{"formula": "LiLa2RuO6", "sg": "P2_1/c", "xc": "r2SCAN", "maximum spin moment within an atomic sphere [Bohr magnetons]": 1.55, "altermagnetic stabilisation energy, min E_other − min EAM [meV per magnetic atom]": -2.1, "experiment": "ordered moment = 2.2 μB (powder, for Ru, neutron diffraction)"}
{"formula": "RbMnSnBr5", "sg": "C2/c", "xc": "r2SCAN+U+rVV10", "maximum spin moment within an atomic sphere [Bohr magnetons]": 4.43}
{"formula": "Am5As2O10Cl", "sg": "C2/m", "xc": "r2SCAN", "maximum spin moment within an atomic sphere [Bohr magnetons]": 5.49}
{"formula": "PbCdCoO4", "sg": "Imma", "xc": "r2SCAN+U", "maximum spin moment within an atomic sphere [Bohr magnetons]": 2.64, "altermagnetic stabilisation energy, min E_other − min EAM [meV per magnetic atom]": -3.9}
{"formula": "Cs2MgNp2S6", "sg": "C2/m", "xc": "r2SCAN+rVV10", "maximum spin moment within an atomic sphere [Bohr magnetons]": 2.93}
{"formula": "Y2Co2Si", "sg": "C2/c", "xc": "r2SCAN", "maximum spin moment within an atomic sphere [Bohr magnetons]": 0.99, "splitting between spin-up and spin-down bands averaged over the top 1 eV of filled states [eV]": 0.103, "average spin splitting within 1 eV above the conduction band minimum [eV]": 0.089, "maximum current spin polarization [%]": 26, "altermagnetic stabilisation energy, min E_other − min EAM [meV per magnetic atom]": 4.2}
{"formula": "GdScO2", "sg": "R-3m", "xc": "r2SCAN", "maximum spin moment within an atomic sphere [Bohr magnetons]": 6.89}
{"formula": "BaCuRuO5", "sg": "C2/c", "xc": "r2SCAN+U", "maximum spin moment within an atomic sphere [Bohr magnetons]": 0.86, "altermagnetic stabilisation energy, min E_other − min EAM [meV per magnetic atom]": -34}